TaNbCN (space group Pmma) by AM05 (remark: doubtful: it includes the strain energy of another functional's geometry) → E_form -0.90 eV per atom
Ti₂Se (space group P6₃/mmc, hexagonal), at the lattice parameters of Hf₂Se by r²SCAN → density of states within about 0.2 eV of the Fermi energy 0.887 states/eV per atom
Pt₂TaMgSr (space group I-4m2, tetragonal) by MACE-MPA-0 (machine-learned potential) (remark: without LO-TO splitting) → ω_max(Γ) 284 cm^-1
Ga₃InP₄ (space group P3m1, trigonal), biaxial ε_∥ = -1.2%, (10-10) plane by HSE06 → atomic volume 21.3 Å^3/atom
GeS2 (space group I-42d), +2.4% uniaxial strain along [110] by MACE-MPA-0 (machine-learned potential) → atomic volume 25.6 Å^3/atom [experimental value: unstrained GeS2 (I-42d): volume 22.88 Å³/atom (diffraction)]
Al₂BP₂As (space group I-4m2, tetragonal) by r²SCAN (remark: without LO-TO splitting) → ω_max(Γ) 638 cm^-1
AuF₂ (space group Cmce, orthorhombic), +2% uniaxial strain parallel to [001] by vdW-DF2 (remark: doubtful: the differences between the cells may be largely numerical noise or rounding; without LO-TO splitting) → ω_max(Γ) 428 cm^-1
LuYLi₆As₄ (space group C2/m, monoclinic), (100) biaxial strain, ε_∥ = +3%, ε_⊥ = 0 by PET-OMat-S (machine-learned potential) → min. optical phonon freq. at Γ (imag. as negative) 72.27 cm^-1